Computed values

PW91 run on TlNa2 (#191) finished: mean atomic volume = 29.8 Å³/atom [observed: TlNa2 (C2221): volume = 30.14 Å³/atom (diffraction)]
PBE run on Sc2FeBiO6 (#146) finished: mean atomic volume = 12.6 Å³/atom
PBEsol run on layered alpha-LiAlO2, +2.4% biaxial strain in the (0001) plane finished: mean atomic volume = 8.4 Å³/atom [observed: unstrained LiAlO2 (P41212): volume = 10.43 Å³/atom (345 K, diffraction)]
LDA run on InAlAsSb (#156), +1% uniaxial strain along [11-20] finished: mean atomic volume = 27.9 Å³/atom